Computed values

## TlF3 (R-3c, no. 167)
a learned potential, on a structure that the potential relaxed and DFT didn't results
mean atomic volume of the structure optimised with a machine-learned potential and not with DFT: 15.16 A^3/atom
MLIP formation energy (MLIP-relaxed structure, no DFT relaxation): -1.845 eV per atom
MLP-predicted formation energy with respect to competing phases for a structure relaxed by the MLP only, without DFT: 34 meV/atom
lab value: TlF3 (Pnma): volume = 12.25 Å³/atom (diffraction); TlF3 (orthorhombic, Pnma): formation enthalpy = -573 kJ/mol

## PbBiFeS4 (Imm2)
a learned potential, on a structure that the potential relaxed and DFT didn't results
mean atomic volume of the structure optimised with a machine-learned potential and not with DFT: 23.35 A^3/atom
MLIP formation energy (MLIP-relaxed structure, no DFT relaxation): -0.341 eV per atom
MLP-predicted formation energy with respect to competing phases for a structure relaxed by the MLP only, without DFT: 136 meV/atom

## Ba2BiO3Br (P21/c, no. 14)
a learned potential, on a structure that the potential relaxed and DFT didn't results
mean atomic volume of the structure optimised with a machine-learned potential and not with DFT: 22.69 A^3/atom
MLIP formation energy (MLIP-relaxed structure, no DFT relaxation): -2.296 eV per atom
MLP-predicted formation energy with respect to competing phases for a structure relaxed by the MLP only, without DFT: 72 meV/atom

## La2CdO4 (I-42d)
a learned potential, on a structure that the potential relaxed and DFT didn't results
mean atomic volume of the structure optimised with a machine-learned potential and not with DFT: 14.75 A^3/atom
MLIP formation energy (MLIP-relaxed structure, no DFT relaxation): -2.961 eV per atom
MLP-predicted formation energy with respect to competing phases for a structure relaxed by the MLP only, without DFT: 91 meV/atom

## BaBe2P2 (I4/mmm, no. 139)
a learned potential, on a structure that the potential relaxed and DFT didn't results
mean atomic volume of the structure optimised with a machine-learned potential and not with DFT: 17.71 A^3/atom
MLIP formation energy (MLIP-relaxed structure, no DFT relaxation): -0.879 eV per atom
MLP-predicted formation energy with respect to competing phases for a structure relaxed by the MLP only, without DFT: -170 meV/atom

## CuNiO2 (R-3m, no. 166)
a learned potential, on a structure that the potential relaxed and DFT didn't results
mean atomic volume of the structure optimised with a machine-learned potential and not with DFT: 10.32 A^3/atom
MLIP formation energy (MLIP-relaxed structure, no DFT relaxation): -0.913 eV per atom
MLP-predicted formation energy with respect to competing phases for a structure relaxed by the MLP only, without DFT: 85 meV/atom

## Y4Si4As (Pmmm, no. 47)
a learned potential, on a structure that the potential relaxed and DFT didn't results
mean atomic volume of the structure optimised with a machine-learned potential and not with DFT: 21.17 A^3/atom
MLIP formation energy (MLIP-relaxed structure, no DFT relaxation): -0.952 eV per atom
MLP-predicted formation energy with respect to competing phases for a structure relaxed by the MLP only, without DFT: 61 meV/atom

## Sc2NiSi2 (P4/mbm, no. 127)
a learned potential, on a structure that the potential relaxed and DFT didn't results
mean atomic volume of the structure optimised with a machine-learned potential and not with DFT: 15.79 A^3/atom
MLIP formation energy (MLIP-relaxed structure, no DFT relaxation): -0.794 eV per atom
MLP-predicted formation energy with respect to competing phases for a structure relaxed by the MLP only, without DFT: 73 meV/atom